MACE-MPA-0 (machine-learned potential) gives GaB2N2P in #156 (remark: without LO-TO splitting) a maximum zone-center phonon frequency (no LO-TO splitting) of 809 cm-1.

AM05 predicts that NbTaC2 in #166 has an electronic density of states near the Fermi level (within about 0.2 eV) of 0.333 states/eV per atom and a mean Fermi velocity ⟨vF⟩ of 7.493 10⁵ m/s.

DFT (LDA) gives CoPtGeSi in Pmn21 a volume per atom of 13.6 Å^3/atom.

DFT-PBE predicts that TiSiC2 in #156 has a Voigt–Reuss–Hill shear modulus of 69.44 GPa, a polycrystalline Young's modulus (Hill) of 184.8 GPa, a single-crystal elastic constant C11 of 328.9 GPa, a single-crystal elastic constant C12 of 110.6 GPa and a single-crystal elastic constant C13 of 101.4 GPa.

SevenNet-l3i5 (machine-learned potential) predicts that Co6RuFeSi8 in #146 has a Voigt–Reuss–Hill shear modulus of 72.40 GPa, a polycrystalline Young's modulus (Hill) of 193.8 GPa, a single-crystal elastic constant C11 of 302.1 GPa, a single-crystal elastic constant C12 of 151.5 GPa, a single-crystal elastic constant C13 of 142.9 GPa and a single-crystal elastic constant C33 of 324.7 GPa.

DFT-PBEsol gives AlGa2As3 in #44 (+2% isotropic strain within the (001) plane) (remark: without LO-TO splitting) a maximum zone-center phonon frequency (no LO-TO splitting) of 343 cm-1.

DFT (LDA) predicts that TaZrSiN in #160 has a density of 9.249 g/cc, a nearest-neighbor distance averaged over all atoms of 2.294 Å, a lattice parameter a of 3.237 Å, a lattice parameter c of 18.66 Å and a mean distance d_avg of the 3 nearest atoms from the Ta site of 2.150 Å.

DFT-PBE gives NbZrHfN3 in #156 a density of 9.736 g/cc, a nearest-neighbor distance averaged over all atoms of 2.240 Å, a lattice parameter a of 3.199 Å, a lattice parameter c of 7.786 Å and a mean distance d_avg of the 6 nearest atoms from the Nb site of 2.242 Å.

SCAN predicts that a nanosheet of AuCl has a conduction band minimum below the vacuum level of 3.15 eV.

GFN1-xTB (tight binding) predicts that SnSi5C6 in P3m1 (+1.5% uniaxial strain along [0001]) has a calculated lowest direct band-gap energy E_dir of 2.603 eV.

DFT-PBEsol predicts that AlGaMgO4 in #74 (+3% isotropic strain within the (001) plane) has an electron effective mass of 0.32 mₑ.

DFT-PBEsol predicts that GaSc3O6 in R3 (-2% biaxial strain in the (0001) plane) has an electron effective mass of 1.63 mₑ.

DFT-PBE gives ZnMgF4 in #141 (5 GPa) a volumetric change of -3.994 %.

r²SCAN+D3(BJ) predicts that 1T-HfS2 has an electron effective mass of 0.61 mₑ.

DFT-PBE predicts that VNbCSi in R3m has a lattice parameter a of 3.040 Å, a lattice parameter c of 19.46 Å, a density of 5.884 g/cc and a nearest-neighbor distance averaged over all atoms of 2.225 Å.

DFT-PBEsol predicts that GaSc2Y3N6 in #156 (remark: doubtful: the gap is so narrow that the bands may be inverted) has an electron effective mass of 0.24 mₑ.

PET-OMAD-S (machine-learned potential) predicts that GaAlN2 in #156 has a volume per atom of 10.9 Å^3/atom.

DFT-PBEsol gives ZrOS in #115 (remark: doubtful) a lattice parameter c of 8.256 Å.

DFT-PBE predicts that a nanosheet of SnNbSe4 has a nearest-neighbor distance averaged over all atoms of 2.609 Å, a distance between the outermost atomic planes of 3.184 Å, a lattice parameter a of 3.701 Å, a b of 6.813 Å and a mean distance d_avg of the 3 nearest atoms from the Se site of 2.707 Å.

revPBE+D3(BJ) gives Al3Ga2As5 in #119 (+0.8% isotropic strain within the (001) plane) an electron effective mass of 0.12 mₑ.

GFN1-xTB (tight binding) predicts that SnSi4C2Ge3 in Cm (+1% biaxial strain in the (001) plane) has a calculated band-gap energy of 0.00 eV.

LDA (VWN) gives CoAuSn8 in C222 an electronic density of states near the Fermi level (within about 0.2 eV) of 0.388 states/eV per atom.

PET-MAD-S 1.6 (machine-learned potential) gives ZnGeHf2P4 in #82 a volume per atom of 22.8 Å^3/atom.

Experimentally, unstrained SiC (P3m1) has a volume of 10.34 Å³/atom (diffraction). DFT-PBEsol predicts that 21R-SiC (uniaxially strained by -0.75% along [1-100]) has a volume per atom of 10.3 Å^3/atom.

DFT-r2SCAN predicts that 1T-NbTe2 in P-3m1 has a N(EF) of 0.616 states/eV per atom and a mean Fermi velocity ⟨vF⟩ of 4.827 10⁵ m/s.

rev-vdW-DF2 predicts that B2NP in #187 has a frequency of the lowest Γ-point optical mode (negative values denote imaginary frequencies) of -207.4 cm-1.

PET-MAD-S 1.6 (machine-learned potential) predicts that Zr6HfCN6 in #8 has an incompressibility of 208 GPa.

In the lab, AgF (Fm-3m) shows a zone-centre TO phonon of 5.1 THz, or 170 cm⁻¹ (NaCl structure). DFT-r2SCAN predicts that rock-salt AgF in Fm-3m (remark: without LO-TO splitting) has a maximum zone-center phonon frequency (no LO-TO splitting) of 197 cm-1.

DFT-r2SCAN predicts that Ti2HfPb3O9 in #65 has a volume per atom of 12.9 Å^3/atom.

In experiments on Fe (Im-3m), the volume is 11.78 Å³/atom (298 K, diffraction). DFT-PBEsol gives Fe in #225 (remark: doubtful) a volume per atom of 9.8 Å^3/atom.

DFT-PBE gives Zn3Cd2Se2Te3 in #8 a heat of formation of -0.53 eV/atom.

PET-OMAD-S (machine-learned potential) gives Pt3PdSi4 in Pm a heat of formation of -0.71 eV/atom.